Simulation summary

YRuGa (P-62m) was studied in PBEsol, where its stiffness matrix element C33 equals 151.9 GPa, its stiffness matrix element C44 equals 67.29 GPa, its Hill-averaged Poisson ratio equals 0.340, its longitudinal sound speed in the polycrystalline material equals 4.833 km/s, its aggregate shear-wave velocity V_S equals 2.378 km/s and its θ_D from elastic constants equals 303.5 K. Within HSE06, Cs3In2I5 (C2/m) is found to have a formation energy of -1.27 eV per atom. Within r²SCAN, CaLa2ZrO6 (No. 146) is found to have a G_Hill of 57.32 GPa, a Young's modulus E in the Hill approximation of 147.1 GPa, a stiffness matrix element C11 of 239.3 GPa, a stiffness matrix element C12 of 117.1 GPa and a stiffness matrix element C13 of 64.39 GPa. MgNiP (No. 187) was studied in PBEsol, where its formation energy equals -0.61 eV per atom. Within PET-OMat-S (machine-learned potential), Ta2Pt3 (No. 139) is found to have a stiffness matrix element C44 of 108.5 GPa, a Hill-averaged Poisson ratio of 0.310, a longitudinal sound speed in the polycrystalline material of 4.285 km/s, an aggregate shear-wave velocity V_S of 2.249 km/s and a θ_D from elastic constants of 295.3 K. When NiAl (Pm-3m) is measured, the volume is 11.96 Å³/atom (diffraction). B2 nickel monoaluminide was studied in r2SCAN-L, where its V/N equals 11.8 Å3/atom. Nb7Cr (No. 65) was studied in PBEsol, where its θ_D from elastic constants equals 206.6 K. Within r²SCAN, Hf2GaC (No. 166) (+1.5% uniaxial strain along [11-20], other dimensions held) is found to have a frequency of the lowest Γ-point optical mode (negative values denote imaginary frequencies) of 115.1 1/cm. Within r²SCAN, Cu2GeSTe2 (No. 44) is found to have a cell length a of 4.182 Å, a b lattice parameter of 12.25 Å, a lattice parameter c of 5.568 Å, a D_calc of 5.671 g cm⁻³, an average nearest-neighbor distance of 2.386 Å and a distance from copper to the closest atom in its first coordination shell of 2.263 Å. Zr4FeCo (I422) was studied in PBEsol+DMFT, where its largest long-lived d-shell local moment in the paramagnetic state equals 0.234 μ_B, its largest instantaneous d-electron local moment equals 1.757 μ_B and its quasi-particle mass in units of the bare band mass equals 1.139. Within LDA (VWN), CoAuIn3 (No. 156) is found to have a DOS within ~0.2 eV of E_F of 0.357 states/eV per atom. Experimentally, Cu3Ge (Pmmn) has a = 4.2 Å (on the paper's own axes). Within r²SCAN, epsilon1-copper germanide (No. 59) (-1.5% uniaxial strain along [001]) is found to have a cell length a of 4.194 Å, a b lattice parameter of 5.281 Å, a lattice parameter c of 4.453 Å, a D_calc of 8.864 g cm⁻³, an average nearest-neighbor distance of 2.556 Å and a distance from copper to the closest atom in its first coordination shell of 2.547 Å. Sr2PdCu (R3m) (-3% biaxial strain in the (11-20) plane) was studied in AM05, where its calculated E_gap equals 0.00 eV. Within r2SCAN+SOC, Mg2HgSSe2 (P3m1) is found to have a calculated smallest valence-to-conduction band gap at the same k-point of 1.026 eV. BaAu2P4 (No. 139) was studied in PBEsol, where its electrical resistivity at 300 K equals 181.3 μΩ-cm. Within HSE06, Tl2WO4 (thallium tungstate) (No. 121) is found to have a V/N of 28.0 Å3/atom. LaLuCu2O2Se2 (No. 99) was studied in HSE06, where its cell length a equals 3.944 Å, its lattice parameter c equals 8.821 Å, its D_calc equals 7.635 g cm⁻³ and its average nearest-neighbor distance equals 2.380 Å. Within r2SCAN-L, NbNi4Ga (C2/m) (-1% biaxial strain in the (010) plane) is found to have a calculated E_gap of 0.00 eV. Within PBEsol, CdNiC2O6 (No. 148) (-2% biaxial strain in the (0001) plane) is found to have a V/N of 9.9 Å3/atom. Within LDA, YBiO2S (P3m1) is found to have a calculated smallest valence-to-conduction band gap at the same k-point of 2.629 eV. TeO2 (tellurium dioxide) (No. 43) (+2% uniaxial strain along [010], other dimensions held) was studied in HSE06+BSE (remark: doubtful: the k-points may have missed a band edge, or a crossing of bands), where its E_b (lowest direct exciton) equals 0.582 eV. Within PET-OMat-S (machine-learned potential), Ni2Ir (No. 187) is found to have a V/N of 12.4 Å3/atom. Within LDA+U+SOC, half-Heusler ErPtBi (+2% biaxial strain in the (001) plane) is found to have a net magnetic moment μ of 0.94 μB per atom. GaBAsSb (No. 9) was studied in HISS, where its CBM effective mass equals 0.25 m0.